MACE-MPA-0 (machine-learned potential) predicts that Na₃NO₃Se (space group #161) has an E_f of -1.03 eV per atom.
mBEEF predicts that wurtzite CdS (space group P63mc) (+0.5% uniaxial strain along [1-100]) has an average volume per atom of 25.9 Å3/atom. In the lab, unstrained CdS (P63mc) shows a volume of 25.12 Å³/atom (diffraction).
SevenNet-l3i5 (machine-learned potential) gives ScBi₂O₄Cl (space group #123) a modulus of rigidity (Hill average) of 34.21 GPa, a Hill-averaged Young's modulus of 89.10 GPa, a stiffness matrix element C11 of 171.2 GPa, a stiffness matrix element C12 of 100.1 GPa, a stiffness matrix element C13 of 33.78 GPa and a stiffness matrix element C33 of 80.53 GPa.
WC predicts that B2 cobalt monosilicide (-1.6% [001] uniaxial strain) has a magnetization M of 0.24 μ_B/atom.
OFR2 predicts that Zr₅VC₆ (space group #12) has a density of states N(E) averaged over approximately E_F ± 0.4 eV of 0.282 states/eV per atom.
r²SCAN+rVV10 gives Hf₆CO₂ (space group #162) an average volume per atom of 15.4 Å3/atom.
GGA-PBEsol predicts that WRuCu (space group #107) has an average volume per atom of 13.6 Å3/atom.
PET-MAD-S 1.6 (machine-learned potential) gives Y₂Ir₆B (space group #225) (+2% (001) biaxial strain) a total energy per atom referenced to zero strain of 13.96 meV per atom and an average in-plane stress (tensile positive) of 6.893 GPa.
r²SCAN predicts that CsRb₃P₂F₁₀ (space group #25) has a calculated lowest direct bandgap of 4.996 eV.
PET-OMAD-S (machine-learned potential) predicts that CaCu2Ga (space group R-3m) has a bulk modulus K of 58 GPa.
r²SCAN predicts that YScZnIn (space group #131) has a density of states N(E) averaged over approximately E_F ± 0.4 eV of 0.628 states/eV per atom and a relative energy E_rel (reference: F4̄3m ordering) of 18.57 meV per atom.
PBEsol+DMFT gives RuPd₄IrSi₃ (space group #38) a largest persistent d-electron local moment in the paramagnet of 0.181 μ_B, an instantaneous d-shell moment (maximum over sites) of 1.445 μ_B and a ratio of the quasiparticle effective mass to the band mass of 1.080.
r²SCAN+rVV10 gives CuWS2Se2 (space group P-3m1) a density of states N(E) averaged over approximately E_F ± 0.2 eV of 0.765 states/eV per atom.
MACE-MPA-0 (machine-learned potential) predicts that NiCu7 (space group I4/mmm) has a lowest optical phonon frequency at Γ (imaginary shown as negative) of 121.1 cm⁻¹.
PET-OMat-S (machine-learned potential) gives NbRh2Zn (space group I4/mmm) (+5.4% shear strain between [001] and [110]) a total energy per atom referenced to zero strain of 12.73 meV per atom and a τ_shear of 5.057 GPa.
PET-OMat-S+D3(BJ) (machine-learned potential) predicts that C₆H₄BrNO₂ (space group #1) (under an applied pressure of 2 GPa) has an average volume per atom of 10.3 Å3/atom.
BEEF-vdW predicts that CuHg₂GaS₄ (space group #40) (remark: doubtful: it includes the strain energy of another functional's geometry) has a relative energy E_rel (reference: I4̄ ordering) of 13.33 meV per atom.
rev-vdW-DF2 gives RuTeCl (space group P1) (remark: doubtful: the cells may differ in a second way, such as a distortion that only some of them made, so their differences needn't come from the stated change) a calculated bandgap of 0.00 eV.
LDA predicts that C₁₀H₁₀Br₂N₂Pd (space group #12) (remark: doubtful) has an average electron effective mass of 1.49 mₑ.
LAK predicts that CoAs₂O₆ (space group #162) has a largest on-site spin moment of 2.755 μ_B. When it is measured, the ordered moment is 2.66 μB (for Co, low-temperature neutron powder diffraction).
GGA-PBEsol predicts that GaLuO₃ (space group #10) has an E_f of -2.46 eV per atom.
GGA-PBEsol predicts that Fe₇Mn₃PdNi₃ (space group #99) (remark: doubtful) has a stiffness matrix element C13 of 144.2 GPa, a stiffness matrix element C33 of 326.2 GPa, a stiffness matrix element C44 of 155.7 GPa, a largest on-site spin moment of 2.656 μ_B, a ν (Hill average) of 0.257 and a longitudinal wave speed c_L in a polycrystal of 6.344 km s⁻¹.
BEEF-vdW gives Ni₅CuAl₄ (space group #123) a bulk modulus K of 155 GPa.
HSE gives Ba₃NiO₄ (space group #167) (+0.5% (0001) biaxial strain) a calculated bandgap of 3.44 eV.